DFT results

PBE gives HB3O5 in Pc a V/N of 7.2 A^3/atom. PBE predicts that intermetallic K2SrSn4 in R3m has a V/N of 37.7 A^3/atom. r2SCAN+U gives the strontium manganese chromium oxide Sr2MnCrO6 in Cmc2_1 a V/N of 11.8 A^3/atom. PBEsol predicts that intermetallic TmAg4Zn in Cmc2_1 has a V/N of 17.8 A^3/atom. r2SCAN gives AgTi2S4 in Fd-3m a V/N of 19.6 A^3/atom. HSE06 predicts that α-NaFeO2-type SrHfN2 has a V/N of 14.2 A^3/atom. r2SCAN+rVV10 gives Cu2Zn2Al4Te9 in C2 a V/N of 28.6 A^3/atom. r2SCAN gives intermetallic LuScPt2In in P4/mbm (NSP calculation) a V/N of 19.9 A^3/atom. r2SCAN0 predicts that the sodium thorium fluoride Na2ThF6 in P321 has a V/N of 12.9 A^3/atom. HSE06 gives VO2 in Pbca a V/N of 10.1 A^3/atom. Measurements on VO2 (P21/c) find a volume of 9.84 Å³/atom (diffraction). PBE predicts that Sc2W7In in P4/nmm has a V/N of 18.0 A^3/atom. r2SCAN predicts that cubic perovskite AgNiF3 has a V/N of 12.2 A^3/atom. r2SCAN+rVV10 gives the rubidium potassium bromide Rb3K11Br14 in Imm2 a V/N of 38.8 A^3/atom. HSE06+D3 gives diamminenickel(II) iodide in Imm2 a V/N of 15.5 A^3/atom. r2SCAN predicts that the mercury tungsten oxide Hg3WO6 in P4_2/mnm (NSP calculation) has a V/N of 14.3 A^3/atom. r2SCAN gives MnRhP in F-43m a V/N of 15.2 A^3/atom.